DFT results

r2SCAN predicts that tetragonal Sc<sub>2</sub>V<sub>2</sub>GeSi (P4mm, #99) has a calculated E<sub>g</sub> of 0.00 eV.
HSE06 gives Ta2NbVO10 (Pm) (at 4.5 GPa) a calculated E<sub>g</sub> of 2.78 eV.
PBE predicts that 2H-CuScO<sub>2</sub> (P6<sub>3</sub>/mmc, #194) has a calculated E<sub>g</sub> of 2.36 eV. Experiment gives CuScO2 (phase not stated) an optical gap of 3.3 eV.
HSE06 predicts that Sc7InN8 (C2/m) (+1% biaxial strain in the (010) plane) has a calculated E<sub>g</sub> of 1.48 eV.
GW (G0W0@PBEsol) gives orthorhombic GeSiO<sub>4</sub> (Cmmm, #65) (+3% biaxial (001) strain at constant perpendicular cell length) a calculated E<sub>g</sub> of 4.78 eV.
PBE+D3(BJ) predicts that orthorhombic AgLiS (Cmcm, #63) (+1% equibiaxial strain in (010)) has a calculated E<sub>g</sub> of 1.51 eV.
PBE0 predicts that MgGeN2 (P3m1) (-2.25% biaxial strain in the (0001) plane) has a calculated E<sub>g</sub> of 2.32 eV. In experiments on MgGeN2 (Pna21), the band gap is 4.28 eV (film, optical transmittance).
HSE06 predicts that a sheet of CaCdCl4 has a calculated E<sub>g</sub> of 5.50 eV.
revPBE gives Heusler-type Mn<sub>3</sub>Si (remark: doubtful) a calculated E<sub>g</sub> of 0.00 eV. In the lab, it shows a band gap of 0 eV (metallic, no gap).
vdW-DF-cx gives ScY2AlN4 (Cmmm) a calculated E<sub>g</sub> of 0.37 eV.
PBEsol gives trigonal CaMg<sub>2</sub>As<sub>2</sub> (P-3m1, #164) (+1.6% equibiaxial strain in (0001)) a calculated E<sub>g</sub> of 1.00 eV.
HSE06 predicts that cubic ZnHF (F-43m, #216) has a calculated E<sub>g</sub> of 3.50 eV.
PBEsol predicts that tetragonal PdHg (P4/mmm, #123) (keeping the PdZn lattice) has a calculated E<sub>g</sub> of 0.00 eV.
HSE06@PBE predicts that tetragonal MgSnO<sub>2</sub> (P4mm, #99) has a calculated E<sub>g</sub> of 2.84 eV.
AM05 gives rock-salt PdH a calculated E<sub>g</sub> of 0.00 eV. As measured, it has a band gap of 0 eV (a metal, no gap).
PBE predicts that an ultrathin sheet of Y<sub>2</sub>Te<sub>2</sub>S (keeping the Bi<sub>2</sub>Te<sub>2</sub>S lattice) has a calculated E<sub>g</sub> of 0.98 eV.
HSE06@PBE gives orthorhombic Rb<sub>2</sub>PbO<sub>3</sub> (Cmc2<sub>1</sub>, #36) a calculated E<sub>g</sub> of 2.61 eV.
PBEsol predicts that Ta3AlC2 (P63/mmc) (+1% uniaxial strain along [0001]) has a calculated E<sub>g</sub> of 0.00 eV.
PBE+D3 predicts that cubic Mg<sub>2</sub>SiO<sub>4</sub> (Fd-3m, #227) has a calculated E<sub>g</sub> of 5.07 eV. Experimentally, Mg2SiO4 (forsterite, Pnma) has a band gap of 8.4 eV (single crystal).
GLLB-SC predicts that trigonal CdGe<sub>2</sub>I<sub>6</sub> (P-3m1, #164) (+2% equibiaxial strain in (0001)) has a calculated E<sub>g</sub> of 3.04 eV.
PBE gives CsK2ScV2O8 (P-3m1) a calculated E<sub>g</sub> of 3.06 eV.
PBEsol gives orthorhombic Ca<sub>2</sub>Cu (Pnma, #62) (uniaxial [100] strain of +2.4%) a calculated E<sub>g</sub> of 0.00 eV.
TPSS gives tetragonal BaTaNO<sub>2</sub> (P4/mmm, #123) a calculated E<sub>g</sub> of 0.39 eV. In the lab, BaTaNO2 (cubic perovskite, Pm-3m) shows a band gap of 1.8 eV (powder, diffuse reflectance).
PBE gives orthorhombic Ir<sub>2</sub>NiSi<sub>6</sub> (Immm, #71) a calculated E<sub>g</sub> of 0.00 eV.